HfTiCr4 (space group Pmma) (2:2 superlattice) was studied in MS-B86bl, where its ΔE_f equals 0.0 eV per atom.
BaSrO4 (space group C2/m) (1:1 superlattice) was studied in AM05 (remark: doubtful), where its harmonic average of the effective mass of holes over crystal directions equals 3.214 m_0.
ZrTiSi (space group Pma2) (2:2 superlattice) was studied in PBEsol, where its ΔE_f equals -0.7 eV per atom.
Within WC, Nb3Zn (space group Pm-3n) (remark: doubtful: it includes the strain energy of another functional's geometry) is found to have a ΔE_f of 0.0 eV per atom.
BaHgGe (space group P63/mmc) was studied in PET-MAD-S 1.6 (machine-learned potential), where its cell volume per atom equals 30 Å^3/atom.
LaAu4In (space group F-43m) was studied in PET-OMat-S (machine-learned potential), where its cell volume per atom equals 22 Å^3/atom.
Within HSE06, SrCu2O2 (space group I41/amd) is found to have a length of lattice vector a of 5.499 Å, a c lattice constant of 9.834 Å, a mass density of 5.511 g/cc, an average nearest-neighbor distance of 1.968 Å and a mean bond length at the Cu site for 2-fold coordination of 1.846 Å. Experimentally, it has a = 5.48, c = 9.82 Å and a density of 5.51 g/cm³ (single crystal, direct density measurement).
Rb2K2ZnCdPbSn (space group Cm) (2:2 superlattice) was studied in HSE06, where its ΔE_f equals -0.2 eV per atom.
Within PBEsol+DMFT, CoIrNiPtCu6 (space group P1) (2 + 2 superlattice) is found to have a largest persistent d-electron local moment in the paramagnet of 1.090 μ_B, a largest instantaneous d-shell magnetic moment of 1.680 μ_B and a quasi-particle mass in units of the bare band mass of 2.096.
Ti2Ir2SiGe (space group P-6m2) was studied in N12-SX, where its calculated VBM–CBM gap equals 0.0 eV.
Within EAM (force field), CoNiCu2 (space group Imm2) is found to have a Voigt–Reuss–Hill shear modulus of 63.24 GPa, a VRH Young's modulus of 163.7 GPa, a Poisson's ratio (Voigt–Reuss–Hill average) of 0.294, a longitudinal wave speed c_L in a polycrystal of 4.957 km s⁻¹, a polycrystalline transverse sound velocity of 2.675 km s⁻¹ and a Debye temperature from elastic constants of 393.9 K.
SnSi2Ge2C (space group Pm) (1:1 superlattice) was studied in LDA (remark: doubtful: differences from other cells or methods may come from unequal k-meshes, smearings or other settings), where its density of states within about 0.4 eV of the Fermi energy equals 0.130 states/eV per atom.
MoCoIr2 (space group P4/mmm) was studied in r²SCAN, where its mass density equals 16.61 g/cc, its average nearest-neighbor distance equals 2.662 Å, its length of lattice vector a equals 3.805 Å, its c lattice constant equals 3.724 Å and its mean bond length at the Co site for 12-fold coordination equals 2.672 Å.
Within OFR2, MoNi3 (space group P4/mmm) (remark: doubtful) is found to have a spin polarization near the Fermi level of -25.74 % and a largest atomic spin magnetic moment of 0.328 μ_B.
Within HISS, AgAuCu2Co2Sn2 (space group Pmmm) (2:2 superlattice) (remark: doubtful: the cell isn't fully relaxed) is found to have a magnetic moment of 0.5 μ_B/atom.
HfTiPd2Ni2Al2 (space group P-4m2) (1:1 superlattice) was studied in HSE06, where its calculated VBM–CBM gap equals 0.0 eV.